First-principles data

Within AM05, the scandium iridium boride ScIr3B2 in P6/mmm is found to have a cell volume per atom of 12.7 Å3/atom.
Within rMS-RPBEl, W5AlN6 in P3m1 is found to have a cell volume per atom of 11.6 Å3/atom.
Within PET-OMat-S+D3(BJ) (machine-learned potential), the cadmium zinc selenide CdZn5Se6 in R3m is found to have a cell volume per atom of 23.6 Å3/atom.
1T-PtS2 in P-3m1 was studied in DFT-LDA (remark: doubtful: it relaxed to a cell whose proportions differ from the given one's by over 8%), where its cell volume per atom equals 16.4 Å3/atom. In the lab, it shows a volume of 18.26 Å³/atom (diffraction).